Formula & Symmetry & Method & Result & lab value \\
\hline
La-Ag-Au compound LaAgAu & Pnma & DFT (PBEsol) & mean linear thermal expansion coefficient at room temperature (full QHA, PBEsol) 15.8 ppm/K; PBEsol percentage of the other modes' thermal expansion cancelled at room temperature by phonons that stiffen on expansion 0.0 % & - \\
barium hafnium tin oxide (Ba2HfSnO6) & I4/mmm & DFT (r2SCAN) & cell volume per atom 14.3 Å3/atom & - \\
AgZn2AlTe4 & I-42m & HSEsol & calculated minimum direct energy gap 2.02 eV; density 5.58 g cm⁻³; E_compound − E_competing phases 4 meV/atom & - \\
lithium germanide (LiGe) & I41/amd & DFT (r2SCAN) & cell volume per atom 15.6 Å3/atom & LiGe (I41/a): volume = 17.23 Å³/atom (293 K, diffraction) \\
hafnium niobium gallium boride (Hf3Nb2Ga3B) & P63/mcm & DFT (r2SCAN) & ΔE_f -0.61 eV per atom & - \\
Y2CuO4 & Cmce & DFT (r2SCAN) & cell volume per atom 12.5 Å3/atom & - \\
Y-Ru compound YRu2 & Fd-3m & DFT (r2SCAN) & K_0 177 GPa & - \\
rubidium cobalt oxide (Rb2Co2O5) & R-3m & r²SCAN+U & largest atomic magnetic moment 2.75 μB; spontaneous magnetization 0.00 T; energy by which FM order is favored over the best competing order -464.4 meV per magnetic atom & - \\
rubidium manganese bromide (Rb2MnBr6) & Fm-3m & r²SCAN+rVV10 & largest atomic magnetic moment 3.17 μB; spontaneous magnetization 0.00 T; energy by which FM order is favored over the best competing order -6 meV per magnetic atom & - \\
manganese telluride (MnTe2) & P-3m1 & hybrid DFT (HSE06) & cell volume per atom 27.1 Å3/atom & MnTe2 (Pa-3): volume = 27.89 Å³/atom (diffraction) \\
UOs2Be2 & I4/mmm & DFT (r2SCAN) & density 13.98 g cm⁻³; crystal binding energy relative to isolated atoms 5.84 eV per atom; total density of states (TDOS) at E_F 0.53 per eV per atom & - \\
silver copper sulfide (Ag3CuS2) & I41/amd & DFT (r2SCAN) & magnetic moment per atom 0.00 μB per atom & - \\
sodium tin nitride (NaSnN) & P63mc & HSEsol & calculated minimum direct energy gap 2.31 eV; density 5.08 g cm⁻³; E_compound − E_competing phases 34 meV/atom & - \\
half-Heusler LuNiSb & F-43m & DFT (r2SCAN) & density 9.79 g cm⁻³; E_compound − E_competing phases -149 meV/atom; crystal binding energy relative to isolated atoms 4.80 eV per atom & - \\
B1 RbF & - & r²SCAN+U & cell volume per atom 22.4 Å3/atom & volume = 22.43 Å³/atom (diffraction) \\
barium tungsten oxide (Ba3WO6) & R-3 & DFT (r2SCAN) & ΔE_f -2.91 eV per atom & - \\
iron ruthenium oxide (FeRuO4) & Cmmm & r²SCAN+U & largest atomic magnetic moment 3.87 μB; spontaneous magnetization 0.40 T; magnitude of the spin polarisation of the Fermi-level density of states 9 % & - \\
Na7Mn2Cl9F2 & C2/m & r²SCAN+U & ΔE_f -2.12 eV per atom & - \\
lithium rhodium fluoride (Li2RhF7) & P42/m & DFT (PBE) & largest atomic magnetic moment 0.94 μB; spontaneous magnetization 0.00 T; magnitude of the spin polarisation of the Fermi-level density of states 0.0 %; energy by which FM order is favored over the best competing order 0.0 meV per magnetic atom & - \\
CoSO4 & I-4 & r²SCAN+U & cell volume per atom 15.3 Å3/atom & CoSO4 (Pnma): volume = 11.45 Å³/atom (diffraction) \\
cubic Rb2TiF6 & Fm-3m & r²SCAN+U & magnetic moment per atom 0.00 μB per atom & - \\
calcium magnesium tungsten oxide (Ca2MgWO6) & P21/c & DFT (r2SCAN) & ΔE_f -3.01 eV per atom & - \\
MnTiVO4 & P4122 & r²SCAN+U & cell volume per atom 11.3 Å3/atom & - \\
Li-Ce-Tl compound Li4CeTl3 & Im-3m & DFT (PBE) & cell volume per atom 22.6 Å3/atom & - \\